PET-OMat-S (machine-learned potential) gives Cr5 Ta1 [Cmmm] a bulk elastic modulus of 215 GPa.

r2SCAN+rVV10 predicts that cotunnite-type SnCl2 [Pnma] has a calculated band gap E_g of 2.94 eV. Experimentally, it has a band gap of 3.9 eV (300 K, diffuse reflectance).

HSE06 predicts that Au1 La1 [R-3m] (remark: doubtful: it includes the strain energy of another functional's geometry) has a ΔE_f of -0.67 eV atom⁻¹.

HSE06 predicts that Si6 V2 W1 [C222] (under uniaxial strain of -1% in the [001] direction) has a volume per atom of 12.6 A^3/atom.

TASK gives Sb1 Se2 [C2/m] (initialized in the C2/m phase) a calculated direct band gap of 1.412 eV.

r2SCAN+rVV10 gives B1 Ga1 N1 Sb1 [P3m1] a unit-cell edge length a of 3.259 Å, a c-axis lattice parameter of 20.08 Å, a mass density of 5.836 g/cc, a mean NN distance of 1.993 Å, a minimum first-shell distance around Ga of 1.906 Å and a maximum first-shell Ga–neighbour separation r_max of 3.700 Å.

RPA@r2SCAN gives Al3 Fe1 Rh2 [P4/mmm] (remark: doubtful: it includes the strain energy of another functional's geometry) a ΔE_f of -0.84 eV atom⁻¹.

r²SCAN predicts that K6Na6BiP3 [Cm] has an orientationally averaged effective hole mass (harmonic average) of 0.451 m0.